First-principles data

Compound; Space group; System; Theory; Remark; Result; lab value
Zr2As3P; Pm; neutral As vacancy (site 5 of 6), 24-atom cell, from the pure elements; DFT-PBE; -; defect formation energy 2.28 eV; -
LiHg₃; -; thin (0001)-oriented layer, thickness ≈ 7 Å, Zn substituted for the outermost Hg; AM05; doubtful; near-Fermi-level density of states (DOS, window half-width ≈ 0.2 eV) 0.393 states/eV per atom; -
antifluorite Li₂S(1 1 0) surface; Fm3̄m; 8.1-Å-thick slab; RPBE; doubtful: it includes the strain energy of another functional's geometry; specific surface energy 0.53 J m⁻²; -
ZrN; P63/mmc; (10-10) surface, 5.5 Å film; DFT-PBE; -; vacuum work function 3.84 eV; ZrN (Fm-3m): work function 3.9 eV
ordered Sn₀.₂₅Si₀.₇₅(0 1 0) surface; Fmm2; 9.6 Å thick hydrogen-passivated film; DFT-PBEsol; -; computed band gap E_g 0.68 eV; -
wurtzite AlN; P6₃mc; -; DFT-HSE06; -; "computed largest E_g near the Fermi energy 5.635 eV; computed energy separation between the highest filled and lowest empty states 5.635 eV"; band gap 6.2 eV (2H, direct)
hexagonal LaCl3; P63/m; neutral Cl vacancy, 24-atom cell; r²SCANh; -; "computed largest E_g near the Fermi energy 4.127 eV; computed energy separation between the highest filled and lowest empty states 1.237 eV; total magnetic moment per cell 1 Bohr magnetons; highest spin moment of any atom 0.117 Bohr magnetons"; undoped LaCl3 (P63/m): optical gap 6.53 eV (10 K, luminescence excitation spectrum)
rock-salt MgO; -; -; DFT-PBEsol; -; bulk modulus B 149 GPa; bulk modulus 160 GPa (NaCl-type cubic, powder, 300 K, synchrotron XRD in diamond-anvil cell)